TaTi [P6̄m2, hexagonal], 3/3 SL by r2SCAN -> V/N 17.9 Å³/atom
Pd6AlIn [R-3m], 2 + 2 superlattice by HSE06 -> V/N 15.3 Å³/atom
IrTeF [P3m1, trigonal] by RPA@r²SCAN -> E_form -0.58 eV per atom
cubic Laves phase LaAl2 [Fd-3m] by r2SCAN -> DOS within ~0.4 eV of E_F 0.523 states/eV per atom, Hill shear modulus 49.52 GPa, polycrystalline Young's modulus (Hill) 120.4 GPa, elastic constant C11 148.0 GPa, elastic constant C12 31.92 GPa, elastic constant C44 44.54 GPa; vs measured: C11 = 144 GPa
BaHI (barium hydride iodide) [P4/nmm, tetragonal] by LDA -> V/N 26.8 Å³/atom; vs measured: volume = 30.56 Å³/atom (diffraction)
Ti₂Cu₃Ag₃ [Pmm2, orthorhombic], 1/1 SL by PET-MAD-S 1.6 (machine-learned potential) -> Hill shear modulus 45.11 GPa, polycrystalline Young's modulus (Hill) 120.1 GPa, max. Γ phonon freq. (computed cell) 264.9 cm^-1, Poisson's ratio (Voigt–Reuss–Hill average) 0.331, speed of sound (longitudinal, polycrystalline) 4.584 km s⁻¹, v_t (polycrystal) 2.305 km s⁻¹
FrCdAs [P6̄m2, hexagonal] by r²SCAN+SOC -> calculated energy gap 0.00 eV
LiCoIrSi [F4̄3m, cubic], 1/1 SL by HSE12s -> K_0 223 GPa
Pd6SnPb [Fm-3m], 1 + 1 superlattice by PBEsol (remark: doubtful: the k-mesh, or the interpolation on it, may be too coarse) -> DOS within ~0.4 eV of E_F 0.439 states/eV per atom
CuHg₂GaSe₂S₂ [Cm, monoclinic], 2/2 SL by r2SCAN -> V/N 23.8 Å³/atom
CoPd₃ [P6₃/mmc, hexagonal] by SevenNet-l3i5 (machine-learned potential) -> V/N 14.6 Å³/atom
BaCuSeF [P4/nmm, tetragonal] by PBEsol -> E_form -2.07 eV per atom
BaCaPb [Pnma, orthorhombic] by r2SCAN -> E_form -0.79 eV per atom
TiAlRu [Pmma, orthorhombic], 2/2 SL by r2SCAN -> DOS within ~0.4 eV of E_F 0.607 states/eV per atom
Pu₂Ir₃Rh₃B₄ [P6/mmm, hexagonal], 2/2 SL by PET-OMat-S (machine-learned potential) -> V/N 13.4 Å³/atom
Pt₂Cu₃Au₃ [P2/m, monoclinic], 1/1 SL by r²SCAN+rVV10 (remark: doubtful: it includes the strain energy of another functional's geometry) -> E_form -0.09 eV per atom
U2CuAuSn2 [P-6m2], 1 + 1 superlattice by r2SCAN -> V/N 21.1 Å³/atom
NaLiTi₂S₄ [P2/m, monoclinic], 1/1 SL by PBEsol -> V/N 16.6 Å³/atom
ZrSnS₄ [I4̄, tetragonal] by GLLB-SC -> average electron effective mass 0.66 m₀
Co₂TeSeS₂ [P2₁, monoclinic], 2/2 SL by PBEsol -> calculated energy gap 0.00 eV
HfZrTiAlN [Pmma, orthorhombic], 2/2 SL by optB88-vdW -> calculated energy gap 0.00 eV
Sc₂Mn₂CoAl [C2/m, monoclinic] by PBEsol -> average distance between Mn and its 6 nearest neighbours 2.447 Å
zircon-type gadolinium(III) arsenate by PBEsol+U -> average electron effective mass 0.44 m₀
LuScNAs [P2/m], 1 + 1 superlattice by r2SCAN -> E_form -1.64 eV per atom